DFT results

formula  space group  system  method  remark  result  measured
CaAlBS4  Ama2, No. 40  -  HSE06  -  calculated E_g (direct) 4.14 eV  -
3R β-In2Se3  -  -  r²SCAN+rVV10  -  ρ 6.09 g/cc; formation energy ΔE_cp relative to the most competing phases 14 meV atom⁻¹; E_coh 3.34 eV atom⁻¹  In2Se3 (hexagonal): density = 5.8 g/cm³ (298 K); In2Se3 (phase not stated): cohesive energy = 3.05 eV per atom (heats of formation)
CuCdAlTe3  Cm  -  r²SCAN+rVV10  -  r2SCAN phonon thermal conductivity in the a direction at 300 K from Boltzmann transport theory 5.00 W/m·K; lattice thermal conductivity along the b axis at 300 K (BTE, r2SCAN) 6.36 W/m·K; c-axis κ_lat at 300 K from first-principles Boltzmann transport (r²SCAN) 5.23 W/m·K; mean free path above which phonons carry half of the heat at 300 K (Boltzmann transport, r²SCAN) 135.8 nm; average lattice thermal conductivity κ_L at 300 K without isotope scattering (Boltzmann transport equation, r2SCAN) 5.62 W/m·K; relative weight of four-phonon processes in the scattering of heat-conducting phonons at 300 K (r2SCAN Boltzmann transport) 17.8 %  -
Y2BiThO4  P4/mmm, No. 123  -  r2SCAN  -  net spin moment 0.00 μB per atom  -
SrZnOTe  P63mc, No. 186  carriers: holes  PBEsol, with HSE06's band energies  -  ρ_acoustic/ρ_total for holes, to the nearest 5% 5 %; hole density-of-states effective mass (HSE06 bands) 0.47 m_e  -
double perovskite Bi2NiMnO6  P21/c, No. 14  double counting: following, bands: r2scan, kelvin: 600, wavelength: 633  r²SCAN+DMFT at 600 K with no U on the anions, paramagnetic, at long wavelengths  -  zero-frequency electronic refractive index n(0) within DMFT 2.78  -
Y4CON2  R-3m, No. 166  -  PBEsol  the magnetic order is undecided  net spin moment 0.03 μB per atom  -
GeTe  Pnma  -  r²SCAN+rVV10  -  volume per atom 28.3 Å³/atom  GeTe (Fm-3m): volume = 26.81 Å³/atom (diffraction)